(CH₆N₃)(C₃H₂O₅N₅)·H₂O in P1̄, triclinic by r2SCAN+rVV10 → volume per atom 8.6 Å³ per atom; vs experiment: volume = 9.00 Å³/atom (150 K, diffraction)
WAl₄ in Cm, monoclinic, compare: mixture by LDA against the same mixture relaxed again → LDA energy relative to the mixture of competing phases 16 meV per atom
V3Te2 in I4/mmm by r2SCAN+rVV10 → volume per atom 19.8 Å³ per atom
Rh₂AgZn₃ in P4/mmm, tetragonal by r²SCAN → density ρ 10.08 g/cm^3, cohesive energy per atom 3.38 eV atom⁻¹, density of states at the Fermi level 0.235 per eV per atom
BaV₁₀O₁₇ in C2/c, monoclinic by r2SCAN+U → ΔH_f -2.61 eV atom⁻¹
PbFCl-type GdOCl by HSE → calculated electronic band gap 6.09 eV
α′-NaV₂O₅ by r2SCAN+DMFT at 600 K, paramagnetic → calculated energy gap of the paramagnetic state from dynamical mean-field theory 0.0 eV; vs experiment: optical gap = 0.9 eV (single crystal, 300 K, ellipsometry)
Sr₄OCl₆ in P6₃mc, hexagonal by HSE → calculated minimum direct band gap 6.19 eV
AgHg2GaSe4 in I-42m by r2SCAN+rVV10 → volume per atom 26.7 Å³ per atom
Fe₉O₁₀ in P1̄, triclinic by r2SCAN+U+rVV10 → largest local moment 3.91 μB
SrRh6As4 in P-6m2 by r²SCAN → magnetic moment 0.00 μ_B/atom
Sb₂(SO₃)₂(SO₄) in C2/c, monoclinic by HSEsol → calculated minimum direct band gap 5.31 eV, density ρ 3.85 g/cm^3, energy relative to the most stable decomposition products 64 meV per atom
Ag₂BeSiS₄ in Pc, monoclinic, (011) facet by r²SCAN → surface formation energy 0.33 J/m2
Li2RhO3 in C2/m by r²SCAN → volume per atom 8.8 Å³ per atom
Y₂SeS₂ in Immm, orthorhombic by r2SCAN+rVV10 → ΔH_f -2.34 eV atom⁻¹
BaSe2S in P-421m by r2SCAN+rVV10 → calculated electronic band gap 1.29 eV
SrIn₂O₄ in Fd3̄m, cubic by r2SCAN+rVV10 → ΔH_f -2.23 eV atom⁻¹
CdSeO4 in F-43m by r²SCAN → volume per atom 27.2 Å³ per atom
Y₂Mo₂O₇ in I4₁/a, tetragonal by r2SCAN+U → density ρ 5.86 g/cm^3, energy relative to the most stable decomposition products -24 meV per atom
Gd2Zr2O7 in Fd-3m by r²SCAN → magnetic moment 0.00 μ_B/atom
Ti4GeN3 in P63/mmc, (10-10) surface by r²SCAN → surface formation energy 1.76 J/m2
Nb₂Fe₃Co in P6₃/mmc, hexagonal by r²SCAN → rigidity modulus 80 GPa, modulus of elasticity 206 GPa
MnWO4 in P2/c by HSE → calculated minimum direct band gap 3.26 eV
L12 ZrIr₃ in Pm3̄m, cubic, (110) facet by r²SCAN → surface formation energy 2.87 J/m2
cubic CsCaCl₃ by HSE → calculated electronic band gap 6.85 eV
Li2CaSiS4 in I-42m by r²SCAN → density ρ 2.26 g/cm^3, energy relative to the most stable decomposition products 9 meV per atom, cohesive energy per atom 4.24 eV atom⁻¹
Zr₃Co₂Zn in P4/mmm, tetragonal, (102) facet by r²SCAN → surface formation energy 2.05 J/m2
MgCdO₂ in I4₁/amd, tetragonal by r²SCAN → rigidity modulus 76 GPa, modulus of elasticity 196 GPa
irarsite (IrAsS) in P2₁3, cubic by HSE → calculated electronic band gap 2.46 eV
Ag₂HgSiSeS₃ in Pmn2₁, orthorhombic by HSE → calculated electronic band gap 1.37 eV
Tl₂HgSnS₄ in I4̄2m, tetragonal by r²SCAN → volume per atom 26.4 Å³ per atom
AgCd₂AlS₄ in I4̄2m, tetragonal by r2SCAN+rVV10 → calculated electronic band gap 1.79 eV